Calculated properties

According to MACE-MPA-0 (machine-learned potential), ordered Ba0.5Sr0.5NbO3 (Fm-3m, #225) (remark: without LO-TO splitting) has a maximum zone-center phonon frequency (no LO-TO splitting) of 657 1/cm. According to LDA, Ti2RuCu (P21/m, #11) (remark: without LO-TO splitting) has a maximum zone-center phonon frequency (no LO-TO splitting) of 308 1/cm. At the PBEsol level, ordered In0.5Ga0.5Sb (P3m1, #156) (+2% biaxial strain in the (0001) plane) (remark: without LO-TO splitting) shows a maximum zone-center phonon frequency (no LO-TO splitting) of 198 1/cm. As measured, CuSe (hexagonal CuSe, P63/mmc) has a highest zone-centre phonon of 262 cm⁻¹ (powder, micro-Raman spectroscopy). At the PBE+D3(BJ) level, CuSe (P4/nmm, #129) (remark: without LO-TO splitting) shows a maximum zone-center phonon frequency (no LO-TO splitting) of 239 1/cm. According to r2SCAN, RbPb2PBr2 (P-6m2, #187) (+2% biaxial strain in the (0001) plane) (remark: without LO-TO splitting) has a maximum zone-center phonon frequency (no LO-TO splitting) of 206 1/cm. At the PBEsol level, α-YAl3 (-3.6% biaxial strain in the (0001) plane) (remark: without LO-TO splitting) shows a maximum zone-center phonon frequency (no LO-TO splitting) of 312 1/cm. According to SevenNet-0 (machine-learned potential), ordered Mg0.5Zn0.5In2O4 (F-43m, #216) (remark: without LO-TO splitting) has a maximum zone-center phonon frequency (no LO-TO splitting) of 560 1/cm. At the PET-OMat-S (machine-learned potential) level, CuZn (Pm-3m) (on the lattice of AuZn) (remark: without LO-TO splitting) shows a maximum zone-center phonon frequency (no LO-TO splitting) of 103 1/cm.